DFT results

* wolframite InNbO4: GGA-PBEsol average ε_∞ 5.295, orientationally averaged refractive index in the long-wavelength limit 2.301
* Fr3KCl4 [Cmmm]: GGA-PBEsol average ε_∞ 2.582, orientationally averaged refractive index in the long-wavelength limit 1.607
* RbCdInCl6 [P312]: N12 average ε_∞ 2.659, orientationally averaged refractive index in the long-wavelength limit 1.631, linear birefringence (e-ray index minus o-ray index) -0.120
* Cd2SeS [P-4m2]: GGA-PBEsol (remark: doubtful) average ε_∞ 7.816, orientationally averaged refractive index in the long-wavelength limit 2.796; vs measured: Cd2SeS (alloy, P63mc): refractive index = 2.35 (film, transmission)
* Cs4BeP2 [R-3m]: HLE16 average ε_∞ 3.776, orientationally averaged refractive index in the long-wavelength limit 1.943, linear birefringence (e-ray index minus o-ray index) 0.074
* Zn5S3Se2 [C2]: r2SCAN+D4 average ε_∞ 5.820, orientationally averaged refractive index in the long-wavelength limit 2.413
* Cu3Sc2InO6 [C2/m]: GGA-PBEsol average ε_∞ 5.875, orientationally averaged refractive index in the long-wavelength limit 2.424
* Rb2Ga2As2O [C2/m]: GGA-PBEsol (remark: doubtful) average ε_∞ 7.732, orientationally averaged refractive index in the long-wavelength limit 2.781